First-principles data

With DFT (PBEsol), we obtain for Os2Rh5Cu in I4/mmm an atomic volume of 13.4 Å³ per atom. With HSE06 hybrid DFT, we obtain for Ba$_{2}$Sc$_{2}$O$_{5}$ in P4/mmm (at p = 20 GPa) an atomic volume of 13.7 Å³ per atom. With OFR2, we obtain for AuPd4In in Cmmm an atomic volume of 15.8 Å³ per atom. With r2SCAN meta-GGA, we obtain for ZrTaCr$_{2}$C$_{4}$ in R-3m (remark: doubtful) an atomic volume of 10.6 Å³ per atom. Calculations on TiVO4 in P212121 with HSEsol yield an atomic volume of 10.2 Å³ per atom. Calculations on AgBi$_{2}$F$_{8}$ in C2/m (at p = 5 GPa) with DFT (PBEsol) yield an atomic volume of 12.5 Å³ per atom. With PET-OMat-S (machine-learned potential), we obtain for Hg$_{4}$ZnSeTe$_{4}$ in R3m an atomic volume of 34.2 Å³ per atom. Calculations on Fe$_{2}$Rh$_{3}$Pt$_{2}$ in C2/m with HSE06 hybrid DFT (remark: not the ground state) yield an atomic volume of 14.1 Å³ per atom. Calculations on CeRu2BP in Cmcm with HISS yield an atomic volume of 14.8 Å³ per atom. Calculations on 2H-zinc monoselenide (ε_[1-100] = -0.75%, uniaxial) with DFT (PBEsol) yield an atomic volume of 22.3 Å³ per atom. In experiments on unstrained ZnSe (P63mc), the volume is 22.39 Å³/atom (diffraction). With rVV10, we obtain for elemental phosphorus (P) in R-3m (at p = 4 GPa) an atomic volume of 21.1 Å³ per atom. Experimentally, P (Cmce) at ambient pressure has a volume of 19.03 Å³/atom (293 K, diffraction). Calculations on UPt4Cd in F-43m with MS1 (remark: not the ground state) yield an atomic volume of 17.4 Å³ per atom. With DFT-LDA, we obtain for Ga$_{3}$PAsSb in P3m1 an atomic volume of 23.2 Å³ per atom. Calculations on HfPtS$_{4}$ in P-3m1 with rev-vdW-DF2 yield an atomic volume of 20.4 Å³ per atom. Calculations on Sr$_{2}$Ir$_{2}$GeSi in P4mm with r2SCAN meta-GGA yield an atomic volume of 25.0 Å³ per atom. Calculations on ErOF in Cmme with r2SCAN-L yield an atomic volume of 11.5 Å³ per atom. With DFT (PBEsol), we obtain for WMoCo in Imm2 an atomic volume of 13.9 Å³ per atom. Calculations on tetramanganese nitride (Mn$_{4}$N) in Pm-3m ((110) in-plane biaxial strain of +3%) with SevenNet-l3i5 (machine-learned potential) yield an atomic volume of 10.8 Å³ per atom. Experimentally, unstrained Mn4N (Pm-3m) has a volume of 11.57 Å³/atom (diffraction). Calculations on Ru$_{5}$Pt$_{4}$ in I4/mmm (ε_[110] = +1%, uniaxial) with r2SCAN meta-GGA yield an atomic volume of 14.3 Å³ per atom. With DFT (PBEsol), we obtain for Al$_{3}$SbAs$_{2}$ in P-3m1 (ordered P3m1 structure with 33% unlike-atom pairs) an atomic volume of 19.8 Å³ per atom. With HSE06 hybrid DFT, we obtain for Pt5Al3 in Cmmm an atomic volume of 14.5 Å³ per atom. Calculations on LaIrSbO6 in P312 (-1.5% biaxial strain in the (0001) plane) with DFT (PBEsol) yield an atomic volume of 13.7 Å³ per atom. Calculations on Hf$_{2}$ZrVMn$_{2}$Si$_{4}$ in Cm with r2SCAN meta-GGA yield an atomic volume of 15.2 Å³ per atom. With OFR2, we obtain for WPtCu in I4mm an atomic volume of 14.0 Å³ per atom. With MACE-MPA-0 (machine-learned potential), we obtain for La2Ni4ZnAl3 in P-4m2 an atomic volume of 17.8 Å³ per atom. Calculations on Ta$_{2}$VW$_{3}$ in P4/mmm with r2SCAN meta-GGA yield an atomic volume of 16.0 Å³ per atom. Calculations on ordered Mg$_{0.5}$Cd$_{0.5}$S in P3m1 with DFT-LDA yield an atomic volume of 23.2 Å³ per atom. Calculations on C$_{5}$FeO$_{5}$ in C2/c (at p = 1.5 GPa) with r2SCAN+D3(BJ) yield an atomic volume of 13.6 Å³ per atom. In the lab, C5FeO5 (C2/c) at ambient pressure shows a volume of 16.01 Å³/atom (diffraction). With DFT (PBEsol), we obtain for W4AgRhAl6 in P-3m1 an atomic volume of 14.4 Å³ per atom. With rVV10, we obtain for C18H12F4 in P-1 (remark: doubtful: the cell isn't fully relaxed) an atomic volume of 9.9 Å³ per atom. In experiments on it, the volume is 10.41 Å³/atom (183 K, diffraction). Calculations on KHg4Bi3 in P4/mmm with r2SCAN meta-GGA yield an atomic volume of 32.5 Å³ per atom. With DFT (PBEsol), we obtain for caesium hexafluoromanganate(IV) (Cs$_{2}$MnF$_{6}$) in P-3m1 ((0001) in-plane biaxial strain of -1%) an atomic volume of 17.5 Å³ per atom.